Calculated properties

| Compound | Symmetry | System | Theory | Remark | Cell volume per atom [Å³/atom] | measured |
|---|---|---|---|---|---|---|
| SnP2O6F2 | P-3, no. 147 | - | SevenNet-0+D3(BJ) (machine-learned potential) | - | 14.0 | - |
| Ti3TaCu3 | R3m, no. 160 | - | r²SCAN | - | 15.3 | - |
| Zn3SSeTe | Imm2, no. 44 | -1.5% [010] uniaxial strain | Stillinger-Weber (force field) | - | 23.7 | - |
| C10H12N2 | Cc, no. 9 | under 2 GPa pressure | SCAN+rVV10 | doubtful: the cell isn't fully relaxed | 7.7 | C10H12N2 (Cc) at ambient pressure: volume 8.86 Å³/atom (100 K, diffraction) |
| CuNb | Pm-3m | - | LDA | - | 14.5 | - |
| Mg4Au3Ge | R-3m, no. 166 | - | r²SCAN | - | 17.7 | - |
| ScGaH4F2 | I4/mmm | - | PBEsol | - | 13.3 | - |
| Pd5Al3 | Cmmm, no. 65 | - | r²SCAN | - | 14.3 | - |